Calculated properties

| Crystal | Symmetry | Theory | Result | observed |
|---|---|---|---|---|
| Na6ZnGe2 | C2/m | optB88-vdW | electronic DOS in a window of about ±0.2 eV centered on the Fermi energy 0.084 states/eV per atom | - |
| AlB2-type CrB2 | P6/mmm | RPBE | electronic DOS in a window of about ±0.2 eV centered on the Fermi energy 0.882 states/eV per atom; average electron speed at the Fermi level 2.568 10⁵ m/s; near-EF spin polarization 58.11 %; highest spin magnetic moment among all atomic sites 0.833 μ_B | ordered moment = 0.5 μB (for Cr, in a cycloidal order, by neutron scattering, on a very thin sample) |